K2Al4SnTe8 [C2] / r²SCAN / B_0: 16 GPa
copper aluminum oxide (CuAlO2) [#194], temperature: 300 / Boltzmann equation in PET-MAD, on a structure that the potential relaxed and DFT didn't / fractional contribution of the wave-like channel to κ_ph at T = 300 K from the BTE using a machine-learning potential (MLP): 0.49 % / relative contribution of four-phonon processes to the scattering of heat-carrying modes at 300 K, from the Boltzmann transport equation with a machine-learned potential: 6.9 % / thermal-conductivity-weighted median phonon mean free path at 300 K from the BTE with a machine-learning interatomic potential: 79.1 nm / lattice thermal conductivity along the a axis at 300 K from the Boltzmann transport equation with a machine learning interatomic potential: 52.51 W/m-K / κ_lat along the b axis at 300 K from the phonon Boltzmann equation with a machine-learned potential: 52.51 W/m-K / c-axis κ_lat at 300 K from Boltzmann transport with a machine-learned force field: 66.19 W/m-K; vs expt.: CuAlO2 (delafossite, R-3m): thermal conductivity 3.5 W/(m K) (298 K)
rhombohedral BiAlO3 / r²SCAN / electronic dielectric permittivity ε_el (r2SCAN meta-GGA): 5.47
calcium copper silicide (CaCu2Si2) [#139] / r2SCAN+rVV10 / volume: 15.9 A^3/atom; vs expt.: volume 16.32 Å³/atom (diffraction)
MgGa2SiP4 [#121] / r2SCAN+rVV10 / volume: 20.4 A^3/atom
cobalt beryllium silicide (Co3BeSi4) [#12] / GGA-PBEsol / volume: 11.6 A^3/atom
SrBeSi [P63/mmc] / r2SCAN, quasi-harmonic to first order / mean linear thermal expansion coefficient at 300 K from r2SCAN: 11.6 ×10⁻⁶ K⁻¹ / r²SCAN mean coefficient of linear thermal expansion (CLTE) between 300 and 1000 K: 12.8 ×10⁻⁶ K⁻¹ / r2SCAN Grüneisen parameter γ at 300 K: 1.21 / isochoric temperature derivative of pressure at 300 K from r2SCAN: 2.00 MPa/K
Cr2Te2Se [P63/mmc] / r2SCAN+rVV10 / largest local moment: 3.10 Bohr magnetons / saturation magnetization: 0.00 T / energy of the lowest non-ferromagnetic order relative to the ferromagnetic state: -26 meV per magnetic atom
AlSiCN [#156] / r2SCAN+U / G: 157 GPa / tensile modulus: 380 GPa
cesium indium bismuth arsenide (Cs3InBiAs) [#46], (011) facet / r2SCAN+rVV10 / surface energy: 0.26 J/m²
Na3C6S [Immm] / GGA-PBEsol / volume: 12.7 A^3/atom
Hf2ONCl2 [#160] / r²SCAN / lowest principal plasma energy: 0.04 eV / ratio of the second-largest to the largest principal plasma energy: 1 / α_sol (flat surface): 75 % / daylight transmittance at a film thickness of 10 nm: 84 % / localized surface plasmon resonance quality factor −ε_1/ε_2 at 633 nm: 0.00 / R(633 nm): 25 %
Dy-Cu-In compound DyCuIn [#189] / r²SCAN / heat of formation: -0.51 eV per atom
cesium lead fluoride (CsPbF3) [#38] / HSE06 with spin-orbit coupling / uniaxial spin fraction at the CB edge (HSE06): 91 % / spin splitting at the bottom of the conduction band with the HSE06 hybrid functional: 387 meV / HSE06+SOC band gap: 3.47 eV / uniaxial share of the spin texture around the valence band maximum, calculated with HSE06: 54 % / HSE06 spin-splitting energy ΔE at the VBM: 42 meV / HSE06 linear spin-splitting constant α_VBM: 0.52 eV Å
YNbB4 [P6/mmm] / r²SCAN / heat of formation: -0.74 eV per atom
lithium strontium niobium phosphide (Li3Sr2NbP4) [#164], temperature: 900, bands: hse06, carriers: holes, doping: 19 / AMSET without the carriers' screening of phonons (r2SCAN's bands fitted to HSE06's, with spin-orbit coupling) / hole mobility at 900 K (AMSET): 7 cm2/V·s / second-best-axis μ_p at 900 K computed with AMSET: 7 cm2/V·s / ratio of POP to total scattering rate for holes in the pristine crystal at T = 900 K: 97 % / polar optical phonon scattering rate of holes in the pure crystal at 900 K: 322.3 per ps / μ_h (p = 10¹⁹ cm⁻³, 900 K, AMSET): 7 cm2/V·s / AMSET electrical conductivity at 900 K for a hole concentration of 10¹⁹ cm⁻³: 11 S/cm
Ca2Pb [Pnma] / r2SCAN+rVV10 / ρ: 4.96 g/cm³ / formation energy ΔE_cp relative to the most competing phases: -88 meV per atom / cohesive energy (E_coh): 3.23 eV per atom
BaRe2Os4B2 [I4/mmm] / BEEF-vdW / volume: 16.8 A^3/atom
rubidium telluride (Rb3Te) [#62], wavelength: 555, thickness: 200 / r²SCAN / CIELAB b*: -5 / chroma C*: 7 / α_sol (flat surface): 86 % / daylight transmittance at a film thickness of 200 nm: 16 % / width of the photon-energy range with indefinite permittivity: 0.00 eV / polarised reflectance contrast ΔR at 555 nm: 2 points
cobalt gold oxide (CoAuO2) [#194], wavelength: 530, thickness: 600, diameter: 10, bias: 0.5, gap: HSE06, bands: semilocal / a photodiode's simulation (drift-diffusion, with HSE06's gap and AMSET on r2SCAN+U's bands) / photodiode 3 dB bandwidth: 36.23 GHz / QE at 530 nm: 100 % / bandwidth-efficiency product (BEP): 36.23 GHz / saturation photocurrent per unit area: 3167.7 A/cm²
calcium nickel cobalt oxide (CaNiCo2O6) [#12] / r²SCAN / B_0: 132 GPa
Ra-Hg compound RaHg [#63] / r²SCAN / volume: 41.3 A^3/atom
potassium zirconium oxide (K2ZrO3) [#62] / HSE06+D3 / calculated minimum direct energy gap: 5.51 eV / ρ: 3.53 g/cm³ / formation energy ΔE_cp relative to the most competing phases: 34 meV per atom; vs expt.: density 3.3 g/cm³ (single crystal, X-ray density, X-ray diffraction)
V-Ru-Rh-Ir compound VRuRh6Ir [#42] / r²SCAN / G: 162 GPa / tensile modulus: 410 GPa